crystal; symmetry; case; theory; remark; result; observed
CaSi2 (calcium disilicide); -; film, in (11-20) orientation,, approximately 8 Å thick, with Ba on the outermost Ca sites; DFT (PBE); -; work function 2.88 eV; -
NaTh3; Pm-3m; -; r2SCAN meta-GGA; -; "lattice constant a 5.034 Å; density 9.363 g/cm3; mean nearest-neighbour (NN) spacing 3.559 Å; shortest nearest-neighbor distance 3.559 Å"; -
CsCaCl3; Cmmm; neutral Ca vacancy, under -1.5% of biaxial strain in the (110) plane (on the ordered crystal's own axes), 30-atom cell; DFT (PBE); -; "total spin moment per cell 2 Bohr magnetons; max. atomic spin moment ms 0.210 Bohr magnetons"; -
Sr2LaRuO6; R-3; point defect La_Sr^0, 30-atom cell, chemical potentials of the pure elements; r2SCAN meta-GGA; "not the ground state; doubtful: it includes the strain energy of another functional's geometry"; formation enthalpy -1.61 eV; -
ScAl2Ga3As6; P31m; point defect Mg_Al, on 1 of 6 sublattice sites; revPBE; doubtful: it includes the strain energy of another functional's geometry; substitutional energy 0.98 eV; -
In3PAsSb (100) surface; Imm2; 10.9 Å thick film; r2SCAN meta-GGA; -; "mean nearest-neighbour (NN) spacing 2.627 Å; separation of the film's two opposite outermost atomic planes 9.658 Å; shortest nearest-neighbor distance 2.529 Å"; -
Ge (germanium); Ia-3; -; PET-OMAD-S (machine-learned potential); -; volume per atom 20.9 A^3/atom; Ge (Fd-3m): volume 22.64 Å³/atom (298 K, diffraction)
WVS4; P-6m2; point defect Cr_W, on 1 of 4 sublattice sites; PBE+D3(BJ); -; substitutional energy 0.57 eV; -
TlGeI3; Cmcm; point defect Ge_I^0 (site 2 of 2), cell size N_atoms = 30; r2SCAN meta-GGA; -; "computed width of the largest electronic gap close to EF 0.853 eV; computed E_LUMO − E_HOMO 0.481 eV"; -
GeC (germanium carbide); P-6m2; two-dimensional crystal, 1L; HSE06@PBE; -; computed Eg 2.83 eV; -
TiNbO4 (100) surface; Cmmm; 13.2 Å thick film; DFT (PBEsol); -; surface formation energy 0.74 J m⁻²; -
WAlBi; I4mm; point defect V_W^0, cell size N_atoms = 27; DFT (PBE); -; N(E) within ~0.4 eV of EF 0.368 states/eV per atom; -